First-principles data

1. sudburyite (PdSb) (space group P6_3/mmc): PET-OMat-S (machine-learned potential) mean atomic volume 21.1 Å^3/atom; vs measured: volume 20.10 Å³/atom (diffraction)
2. low cristobalite (SiO2), (001)-plane biaxial strain: +1.2%: BKS (force field) mean atomic volume 13.5 Å^3/atom; vs measured: unstrained SiO2 (P41212): volume 14.35 Å³/atom (diffraction)
3. sigma-Ta2Al, P = 10 GPa: EAM (force field) mean atomic volume 17.0 Å^3/atom
4. PbCd6HgSe8 (space group Pm), (001)-plane biaxial strain: +0.5%: MACE-MPA-0 (machine-learned potential) mean atomic volume 31.8 Å^3/atom
5. PtNiAl4 (space group I422): RPBE mean atomic volume 15.5 Å^3/atom
6. Mg2SnGeO6 (space group R3): PBEsol mean atomic volume 10.5 Å^3/atom
7. BeMg2S2Se (space group P3m1): r²SCAN mean atomic volume 20.9 Å^3/atom
8. O3-type NaCrS2 (space group R-3m): PBE mean atomic volume 18.2 Å^3/atom; vs measured: volume 17.77 Å³/atom (300 K, diffraction)
9. W3MoO12 (space group I4mm), at 12 GPa: PBEsol mean atomic volume 13.1 Å^3/atom
10. IrCoNiSi6 (space group I4mm), P = 6 GPa: MACE-MPA-0 (machine-learned potential) mean atomic volume 13.5 Å^3/atom
11. tetragonal LaOF: PBEsol mean atomic volume 15.5 Å^3/atom; vs measured: volume 16.32 Å³/atom (diffraction)
12. CdZnSeTe (space group Pmm2): Stillinger-Weber (force field) mean atomic volume 28.0 Å^3/atom
13. WMoO6 (space group P6/mmm): PET-OMat-S (machine-learned potential) mean atomic volume 15.4 Å^3/atom
14. wurtzite GaN (space group P6_3mc), (0001)-plane biaxial strain: +0.75%: GFN1-xTB (tight binding) mean atomic volume 13.1 Å^3/atom; vs measured: unstrained GaN (P63mc): volume 11.52 Å³/atom (diffraction)
15. ZrO2 (space group P42/nmc), +3.6% uniaxial strain along [110]: rigid-ion Morse (force field) (remark: doubtful) mean atomic volume 11.3 Å^3/atom; vs measured: unstrained ZrO2 (P42/nmc): volume 11.16 Å³/atom (diffraction)
16. CdZnSn4O10 (space group Amm2), (010)-plane biaxial strain: +1%: LDA mean atomic volume 13.4 Å^3/atom